We ran r²SCAN on YAG (Y₃Al₅O₁₂) and found that its vib. free energy (50 K) is 81 meV atom⁻¹, its vib. free energy (100 K) is 80 meV atom⁻¹, its vib. free energy (200 K) is 75 meV atom⁻¹, its vib. free energy (298 K) is 63 meV atom⁻¹, its vib. free energy (600 K) is -5 meV atom⁻¹ and its vib. free energy (1000 K) is -149 meV atom⁻¹.
When CaLa2B10O19 (C2) is calculated with r²SCAN (remark: signs depend on the cell's orientation), the 12 component of the linear electro-optic tensor r is -1.52 pm/V, the 61 component of the linear electro-optic tensor r is -0.99 pm/V, the 43 component of the linear electro-optic tensor r is 0.50 pm/V, the 22 component of the linear electro-optic tensor r is -0.43 pm/V, the 52 component of the linear electro-optic tensor r is 0.38 pm/V and the 32 component of the linear electro-optic tensor r is 0.21 pm/V.
We ran r2SCAN + spin-orbit coupling on Ag2Sc2HfS6 (P-31m) (remark: The undoped crystal's own electrons and holes change the coefficient by 10 μV/K or more up to 10¹⁸ per cm³ at 900 K, and the second set's often at heavier doping and lower temperature too. Those values hang on the gap, and on giving electrons and holes the same relaxation time. r2SCAN usually makes a gap too narrow. HSE06 gives these bands a gap of 1.82 eV) and found that its Seebeck coefficient at zero doping and 600 K with 1/τ(E) ∝ DOS(E) is -117 μV K⁻¹ and its Seebeck coefficient at zero doping and 900 K with 1/τ(E) ∝ DOS(E) is -24 μV K⁻¹.
When Ag5 F8 La1 (No. 119) is calculated with r²SCAN (remark: has imaginary modes), the most imaginary phonon frequency is -10 cm-1 and the highest phonon frequency ω_max is 418 cm-1.
We ran r²SCAN on hexagonal Li₂O₂ (No. 194) and found that its dν/dP of the highest-wavenumber mode is 3.6 cm-1/GPa, its mode Grüneisen parameter of the highest-frequency phonon is 0.35, its lowest mode gamma of vibrations at 50 cm-1 or higher is 0.3 and its modulus of volume elasticity is 81 GPa. When it is measured, the bulk modulus is 94.77 GPa (powder, synchrotron XRD in a diamond anvil cell to 57 GPa).
When Y4TiO4Se4 (C2/m) is calculated with r²SCAN, the V/N is 19.1 A^3/atom.
When perovskite GdInO₃ is calculated with r²SCAN (remark: without LO-TO splitting), the highest Γ-point phonon frequency is 618 cm-1. When GdInO3 (P63cm) is measured, the highest zone-centre phonon is 607 cm⁻¹ (powder, Raman scattering).
When Hf2 Ru3 Sb2 (No. 160) (600 K) is calculated with r²SCAN, the cubic anharmonic force as a percentage of the harmonic force at classical thermal displacements is 17, the percent of heat-carrying phonon scattering due to four-phonon processes is 6 and the coherence contribution to lattice thermal conductivity in percent is 3.